First-principles data

PET-OMAD-S (machine-learned potential) gives chalcopyrite MgSnAs₂ a volume per atom of 27.6 A^3/atom.

PET-OMat-S (machine-learned potential) predicts that alpha-silicon nitride (biaxially strained by +1% in the (0001) plane) has a volume per atom of 10.8 A^3/atom. When unstrained Si3N4 (P31c) is measured, the volume is 10.49 Å³/atom (diffraction).

PBE+D3(BJ) gives NbW₂MoS₈ (Pmm2) (biaxially strained by +1% in the (010) plane) a volume per atom of 17.9 A^3/atom.

DFT-PBE gives MnPtTe2 (P-3m1) a volume per atom of 22.3 A^3/atom.

MACE-MPA-0 (machine-learned potential) predicts that AgCuIn2 (Pmm2) (at 4 GPa) has a volume per atom of 18.9 A^3/atom.

DFT-PBE gives La₂PbTiO₆ (R-3) (biaxially strained by +1.2% in the (0001) plane) a volume per atom of 15.7 A^3/atom.

SevenNet-0 (machine-learned potential) predicts that YSc₂Ga₃N₆ (P3m1) (6 GPa) has a volume per atom of 10.9 A^3/atom.

PET-OMat-S (machine-learned potential) gives ordered CoGe₀.₅Si₀.₅ (P2₁) a volume per atom of 11.7 A^3/atom.

PET-OMat-S (machine-learned potential) gives HfSnS4 (Cmmm) a volume per atom of 23.4 A^3/atom.

MACE-MPA-0 (machine-learned potential) gives monoclinic gallium oxide a volume per atom of 10.9 A^3/atom. When Ga2O3 (C2/m) is measured, the volume is 10.44 Å³/atom (273 K, diffraction).

rigid-ion Morse (force field) gives ScAlO3 (C2/c) (at 4 GPa) a volume per atom of 9.6 A^3/atom. When ScAlO3 (Pnma) at ambient pressure is measured, the volume is 9.30 Å³/atom (diffraction).

SevenNet-0 (machine-learned potential) predicts that ordered GaP₀.₅As₀.₅ (F-43m) has a volume per atom of 22.2 A^3/atom.

DFT-PBEsol predicts that ordered Ga₀.₇₅Al₀.₂₅P (P3m1) (-2% strain applied along the [0001] axis) has a volume per atom of 19.9 A^3/atom.

DFT-PBEsol gives PbZn5S2Se4 (Cm) a volume per atom of 23.1 A^3/atom.

PET-OMat-S (machine-learned potential) gives Ge3N4 (I-43d) a volume per atom of 11.6 A^3/atom.

PET-OMat-S (machine-learned potential) predicts that Ni₃Ga₂Sb₂ (C2/m) has a volume per atom of 17.0 A^3/atom.

DFT-PBEsol gives ordered CuCl₀.₂₅I₀.₇₅ (Cm) (0.5 GPa) a volume per atom of 24.4 A^3/atom.

DFT-PBE predicts that c-zirconia (7.5 GPa) has a volume per atom of 10.8 A^3/atom. As measured, ZrO2 (Fm-3m) at ambient pressure has a volume of 10.99 Å³/atom (diffraction).

PBE+D3(BJ) gives strontium disilicide (P4₁32) a volume per atom of 22.6 A^3/atom. Experimentally, it has a volume of 23.04 Å³/atom (diffraction).

DFT-PBE predicts that AlB2P2Sb (P3m1) has a volume per atom of 17.0 A^3/atom.

DFT-PBEsol predicts that AgCrF₃ (I4/mcm) (collinear AFM, moments changing sign from one (101) plane to the next) has a volume per atom of 13.0 A^3/atom.

DFT-PBE gives ordered Si₀.₅Ge₀.₅ (Imm2) (biaxially strained by -1% in the (001) plane) a volume per atom of 23.1 A^3/atom.

DFT (r2SCAN) gives Ag2Ta4O11 (R-3c) a volume per atom of 12.2 A^3/atom.

PBE+rVV10L gives AgCuO₂ (C2/m) (biaxially strained by -2% in the (001) plane) a volume per atom of 12.1 A^3/atom. When unstrained AgCuO2 (R-3m) is measured, the volume is 12.39 Å³/atom (diffraction).

PET-OMAD-S (machine-learned potential) gives 8H-SiC (P63mc) a volume per atom of 10.3 A^3/atom. Experimentally, it has a volume of 10.34 Å³/atom (8-layer polytype, diffraction).

MS2 predicts that Ta₃W₅ (Pmmm) has a volume per atom of 16.1 A^3/atom.

SevenNet-l3i5 (machine-learned potential) predicts that Al₂SnO₅ (P-1) (biaxially strained by +1.6% in the (001) plane) has a volume per atom of 11.1 A^3/atom.

AM05 predicts that ordered Si₀.₅Ge₂.₅P₄ (Pm) has a volume per atom of 22.6 A^3/atom.

DFT-PBE predicts that Pt₃Pd₂Ni₃Si₄ (Pm) (+1.5% strain applied along the [001] axis) has a volume per atom of 13.6 A^3/atom.

RPBE predicts that L21 NiCo₂Ge has a volume per atom of 11.8 A^3/atom.

optB88-vdW gives lithium scandate (P4₁2₁2) a volume per atom of 13.2 A^3/atom.

GFN1-xTB (tight binding) gives ZrSi₃C₄ (P3m1) a volume per atom of 12.7 A^3/atom.